DFT results

HfCo2Cu (P4/mmm)
functional: DFT (r2SCAN)
lattice parameter a: 3.825 Å
unit cell dimension c: 3.508 Å
crystallographic density Dx: 11.64 g cm⁻³
average nearest-neighbor distance ⟨dNN⟩: 2.595 Å

Nb4InB2P (P-6m2)
functional: DFT (r2SCAN)
lattice parameter a: 3.303 Å
unit cell dimension c: 13.04 Å
crystallographic density Dx: 7.268 g cm⁻³
average nearest-neighbor distance ⟨dNN⟩: 2.394 Å

3R-indium monoselenide, (0001) biaxial strain, ε = -2%
functional: r2SCAN+D3(BJ)
lattice parameter a: 3.943 Å
unit cell dimension c: 25.68 Å
crystallographic density Dx: 5.586 g cm⁻³
average nearest-neighbor distance ⟨dNN⟩: 2.626 Å
minimum distance from In to its nearest neighbors: 2.626 Å
longest In bond length in the first coordination shell: 2.782 Å
measured: unstrained InSe (rhombohedral, R3m): density 5.59 g/cm³; unstrained InSe (γ, R3m): a = 4.002, c = 24.961 Å (single crystal)

Co2PdPt5 (I4/mmm), uniaxially strained by -1.2% along [001]
functional: DFT (r2SCAN)
lattice parameter a: 5.489 Å
unit cell dimension c: 7.643 Å
crystallographic density Dx: 17.30 g cm⁻³
average nearest-neighbor distance ⟨dNN⟩: 2.724 Å
minimum distance from Pt to its nearest neighbors: 2.724 Å
longest Pt bond length in the first coordination shell: 2.745 Å

Au2In2SnSb (P-4m2)
functional: DFT-PBEsol
lattice parameter a: 4.685 Å
unit cell dimension c: 6.666 Å
crystallographic density Dx: 9.807 g cm⁻³
average nearest-neighbor distance ⟨dNN⟩: 2.866 Å

SrCaN4 (C2), uniaxially strained by +2% along [010]
functional: DFT (r2SCAN)
lattice parameter a: 6.409 Å
b-axis length: 4.110 Å
unit cell dimension c: 6.641 Å
crystallographic density Dx: 3.604 g cm⁻³
average nearest-neighbor distance ⟨dNN⟩: 1.618 Å
minimum distance from Ca to its nearest neighbors: 2.316 Å

SiO2 (C2221)
functional: DFT (r2SCAN)
lattice parameter a: 4.933 Å
b-axis length: 8.820 Å
unit cell dimension c: 8.209 Å
crystallographic density Dx: 2.235 g cm⁻³
average nearest-neighbor distance ⟨dNN⟩: 1.607 Å
shortest distance between silicon and a neighbouring atom: 1.602 Å
measured: a = 5.034, b = 8.755, c = 8.212 Å (diffraction, on the paper's own axes), density 2.26 g/cm³ (α-tridymite)

InAlSb2 (P3m1)
functional: DFT (r2SCAN)
lattice parameter a: 4.483 Å
unit cell dimension c: 7.400 Å
crystallographic density Dx: 4.967 g cm⁻³
average nearest-neighbor distance ⟨dNN⟩: 2.717 Å
mean Al–neighbor distance (4 nearest neighbors): 2.709 Å